Compound, Space group, System, Theory, Remark, Result, lab value
zinc-blende InAs, F-43m, -, SCAN, -, cell volume per atom 28.3 Å3/atom, volume 27.79 Å³/atom (diffraction)
Bi2Mo2O9, P21/c, -, HSEsol, -, cell volume per atom 14.4 Å3/atom, volume 14.81 Å³/atom (diffraction)
PtSe2, P-3m1, -, r2SCAN+D3, without LO-TO splitting, top zone-centre optical mode 228 cm^-1, -
InVO4, Cmcm, on the r2SCAN structure, DD-RSH-CAM with spin-orbit coupling, -, computed min. direct gap 6.37 eV, -
scheelite-type BaWO4, I41/a, -, r²SCAN, -, static ε_r 8.7, "static permittivity 8.4 (powder, microwave permittivity measurement)"
rock-salt rubidium bromide, Fm-3m, -, vdW-DF2, -, zone-center transverse-optic mode frequency ω_TO 90.2 cm^-1, zone-centre TO phonon 88 cm⁻¹ (infrared reflectivity oscillator fit)
chalcopyrite AgGaSe2, I-42d, -, GGA-PBE, -, elastic stiffness constant C33 61.1 GPa; elastic stiffness constant C44 23.0 GPa; elastic stiffness constant C66 26.2 GPa, "C33 70.7 GPa (inelastic neutron scattering), C44 21.2 GPa (inelastic neutron scattering), C66 24.7 GPa (inelastic neutron scattering)"
iseite (Mn2Mo3O8), -, -, DFT-LDA, -, cell length a 5.717 angstrom; c lattice constant 9.857 angstrom, "a = 5.801, c = 10.273 Å (298 K, X-ray powder diffraction)"
NbRh3, Pm-3m, -, r2SCAN+rVV10, -, bulk elastic modulus 283 GPa, -
alpha-hexaboron monoxide, -, -, BLYP, -, cell volume per atom 7.5 Å3/atom, volume 7.37 Å³/atom (diffraction)
1T-titanium(IV) selenide, P-3m1, -, RPBE, it relaxed far from the starting structure, E_form -1.08 eV/atom, -
OsO4, C2/c, -, GGA-PBE, -, cell volume per atom 21.6 Å3/atom, OsO4 (C2): volume 16.43 Å³/atom (diffraction)
rock-salt lead(II) selenide, Fm-3m, -, vdW-DF2, -, elastic stiffness constant C33 96.1 GPa; elastic stiffness constant C44 16.0 GPa; elastic stiffness constant C66 16.0 GPa, "C44 15.9 GPa (rock salt, 298 K)"
tetraboron carbide (B4C), Cm, -, r2SCAN+D3, -, longitudinal wave velocity v_l 14.4 km s⁻¹; shear wave velocity 9.13 km s⁻¹; Θ_D 1546 K, "B4C (R-3m): longitudinal speed of sound 13.89 km/s (ceramic, hot pressed, 97% purity, 99% dense, average of seven samples, ultrasonic pulse-echo), transverse speed of sound 8.7 km/s (ceramic, hot-pressed, 99.5% dense); B4C (rhombohedral, R-3m): Debye temperature 1300 K"
YAG (yttrium aluminum garnet), Ia-3d, r²SCAN-relaxed geometry, r2SCANh, -, computed min. direct gap 6.00 eV, "optical gap 6.4 eV (garnet, single crystal)"
γ′-trinickel aluminide, -, -, GGA-PBE, -, cell volume per atom 11.3 Å3/atom, -